First-principles data

[DFT (PBE)] AlB4N5 (R3m, no. 160), +2% biaxial (10-10) strain at constant perpendicular cell length: calculated bandgap energy = 2.60 eV
[DFT (r2SCAN)] ordered Mg0.5Cd0.5S (P3m1, no. 156): calculated bandgap energy = 2.40 eV
[HSE06@PBE] ordered Ge0.375Si0.625 (Amm2, no. 38), +2% biaxial (100) strain at constant perpendicular cell length: calculated bandgap energy = 0.85 eV
[DFT (PBEsol)] BiO6Pb2Sc (P4/mmm, no. 123) (remark: doubtful): calculated bandgap energy = 0.19 eV
[GLLB-SC] Sr2AlNbO6 (strontium aluminum niobate) (P4/mmm, no. 123), biaxially strained by -0.8% in the (001) plane: calculated bandgap energy = 2.20 eV
[DFT (r2SCAN)] RbYTiO4 (I4mm), on the lattice of RbLaTiO4: calculated bandgap energy = 2.47 eV
[DFT (PBE)] LiCaAlF6 (lithium calcium hexafluoroaluminate) (P-31c, no. 163), biaxially strained by +2% in the (0001) plane: calculated bandgap energy = 7.51 eV; vs measured: unstrained LiCaAlF6 (P-31c): optical gap = 11.07 eV (VUV absorption edge at 112 nm)
[DFT (PBEsol)] Be3ZnSe4 (P-43m): calculated bandgap energy = 2.56 eV
[RPBE] Pt3Al (Pm-3m), +1.5% uniaxial strain along [110]: calculated bandgap energy = 0.00 eV
[DFT-LDA] AlGaIn2O6 (P-6m2, no. 187), -1.6% [0001] uniaxial strain: calculated bandgap energy = 1.55 eV
[hybrid DFT (HSE06)] ordered Si1.5Ge0.5C (Cc, no. 9): calculated bandgap energy = 0.85 eV
[HSE06@PBE] HfO2 (P42/nmc), -1% biaxial strain in the (001) plane: calculated bandgap energy = 6.49 eV; vs measured: unstrained HfO2 (amorphous): band gap = 5.7 eV (electron energy loss spectroscopy)